Formula, Symmetry, System, Theory, Volume [Å³/atom], experiment
SrCaMg4Al4N8, P1, +1.5% biaxial strain in the (001) plane, DFT (PBEsol), 12.4, -
S, R-3, at 1.5 GPa, HSE06+D3, 22.4, "S (R-3) at ambient pressure: volume = 23.56 Å³/atom (183 K, diffraction)"
lead bromochloride (PbBrCl), "Cmmm, #65", -, DFT (r2SCAN), 36.0, -
Al3Ga3S6TeSe2, Cm, +3% biaxial strain in the (001) plane, DFT (PBEsol), 23.9, -
coesite (SiO2), C2/c, -2% biaxial strain in the (100) plane, non-SCC DFTB (tight binding), 10.7, unstrained SiO2 (C2/c): volume = 11.39 Å³/atom (diffraction)
Cd2InSbO6, "R3, #146", -, hybrid DFT (HSE06), 12.6, -
aluminum monosulfide (AlS), "I4/mmm, #139", -, WC, 17.2, -
Ti6O, P-31m, -1% uniaxial strain along [0001], GFN1-xTB (tight binding), 15.7, unstrained Ti6O (P-31m): volume = 15.43 Å³/atom (diffraction)
InGa3PNBi2, Pmm2, -, DFT (r2SCAN), 23.9, -
Sc5CuSe6S2, R3m, +0.5% biaxial strain in the (0001) plane, hybrid DFT (HSE06), 23.7, -
Ni12AlP3, "P4/mmm, #123", at 3 GPa, DFT (PBEsol), 10.3, -
LaYFe2CGe2, "Cm, #8", +0.5% uniaxial strain along [100], PET-OMat-S (machine-learned potential), 17.3, -
CaF2-type nickel disilicide, -, -1.5% biaxial strain in the (001) plane, SevenNet-l3i5 (machine-learned potential), 13.3, unstrained NiSi2 (Fm-3m): volume = 13.17 Å³/atom (diffraction)
TaSe5, "Cmcm, #63", at 4.5 GPa, r2SCAN+D3(BJ)-ATM, 21.5, -
rock-salt indium arsenide, -, at 1 GPa, DFT (r2SCAN), 22.7, InAs (F-43m) at ambient pressure: volume = 27.79 Å³/atom (diffraction)
Sr2Zn3Ga4Pb, "P-4m2, #115", +1.6% uniaxial strain along [110], DFT (r2SCAN), 22.1, -
δ-AuSn, "P63/mmc, #194", +1.5% uniaxial strain along [0001], PET-OMAD-S (machine-learned potential), 22.6, unstrained AuSn (P63/mmc): volume = 22.35 Å³/atom (diffraction)
HfZr2TiTe8, "P2/m, #10", at 8 GPa, r2SCAN+D3(BJ), 25.1, -
C4H6O4, "P21/c, #14", -, rVV10, 9.1, "volume = 8.92 Å³/atom (298 K, diffraction)"
Pb2Hg3SeTe4, "Immm, #71", -, DFT (r2SCAN), 30.0, -
BaHfSb2O8, C2/m, +1.5% biaxial strain in the (001) plane, DFT (PBEsol), 17.2, -
H8As2ClF, "F-43m, #216", -, DFT (PBEsol), 11.1, -
In3AlP4, "R-3m, #166", -3% uniaxial strain along [0001], PET-OMat-S (machine-learned potential), 19.6, -
K2SrCd2Te4, "C2/m, #12", -1.6% biaxial strain in the (010) plane, hybrid DFT (HSE06), 36.2, -